First-principles data

crystal	symmetry	system	method	remark	result	experiment
Pt16Fe7Gd6	Fm-3m	-	PBE+U	-	net magnetic moment 1.00 μB/atom	-
ordered Hf0.5Ti0.5VO4	C222	biaxially strained by -1.5% in the (010) plane	PBEsol	-	volume 11.5 Å³/atom	-
ordered W0.5Mo0.5	R-3m	-	r²SCAN	-	volume 16.3 Å³/atom	-
ordered Na0.5Li0.5TaSe3	R3	-	PBE	without LO-TO splitting	highest zone-center phonon frequency 265 cm-1	-
Sn2Ag3Ni3	Pmm2	biaxially strained by -0.5% in the (010) plane	SevenNet-0 (machine-learned potential)	-	energy relative to the unstrained cell 0.215 meV/atom; mean in-plane stress, positive in tension -0.413 GPa	-
hexagonal ZnS	-	-	LDA	without LO-TO splitting	highest zone-center phonon frequency 352 cm-1	ZnS (F-43m): highest zone-centre phonon 276.9 cm⁻¹ (inelastic neutron scattering at room temperature)
FeRuNb2	P4/mmm	-	PBEsol	-	density 9.637 g/cm³; mean distance to the nearest neighbour 2.658 Å; lattice constant a 3.074 Å; lattice constant c 6.248 Å; mean distance from the Nb site to its 14 nearest neighbours 2.855 Å	-
AlYN2	P3m1	-	GW (G0W0 from PBE)	-	theoretical smallest direct gap 3.238 eV	-
alpha-IrNa2O3	-	[010] axis strained uniaxially by -1.2%	SevenNet-0 (machine-learned potential)	-	energy relative to the unstrained cell 0.565 meV/atom; uniaxial stress, positive in tension -1.274 GPa	-
ordered In0.75Ga0.25N	P-43m	-	HSE06	-	theoretical smallest direct gap 1.000 eV	-
MgGeSn2N4	C2	+3% [001]/[010] shear strain	PBE+D3	-	mean electron effective mass 0.49 m_e	-
SnHfCs4Cl12	R-3m	biaxially strained by +3% in the (10-10) plane	LDA	-	theoretical band gap 2.37 eV	-
MoSb2	Pnnm	-	MACE-MPA-0 (machine-learned potential)	-	volume 23.7 Å³/atom	-
IrRuTi2O8	Cmm2	[010] axis strained uniaxially by -3%	PBE	-	volume 10.6 Å³/atom	-
PbFeO2	P4/mmm	-	revPBE	-	net magnetic moment 0.79 μB/atom	-
NiMgAsCl	P-6m2	-	PBEsol	-	formation energy -0.17 eV/atom	-
Al6PAs5	P3m1	-	PBEsol+D3(BJ)	-	hole mass (harmonic mean over directions) 0.256 m_e	-
Nb3YC3	P-6m2	biaxially strained by +1.5% in the (0001) plane	PBE	-	density of states within about 0.2 eV of the Fermi level 1.013 states/eV per atom; energy relative to the unstrained cell 6.388 meV/atom; mean in-plane stress, positive in tension 1.813 GPa	-
Al2GaTiSb4	P-4m2	-	PET-OMat-S (machine-learned potential)	-	lowest optical phonon at the zone centre (negative if imaginary) 38.88 cm⁻¹	-
MoP	P-6m2	-	PBEsol	-	lattice constant a 3.209 Å; lattice constant c 3.172 Å; density 7.450 g/cm³; mean distance to the nearest neighbour 2.439 Å	a = 3.23, c = 3.2 Å (WC type), density 7.271 g/cm³ (X-ray)
GaN	P63/mmc	-	WC	-	volume 9.9 Å³/atom	GaN (P63mc): volume 11.52 Å³/atom (diffraction)
Sn6Mn6Mg	P6/mmm	ferromagnetic	revPBE	doubtful: it includes the strain energy of another functional's geometry	formation energy 0.01 eV/atom	-
SnCd3Hf4O12	Im-3	-	MACE-MPA-0 (machine-learned potential)	-	longitudinal speed of sound in a polycrystal 5.714 km/s; transverse speed of sound in a polycrystal 3.042 km/s; elastic Debye temperature 429.2 K	-
Al2NP	P-4m2	-	LDA	-	bulk modulus 129 GPa	-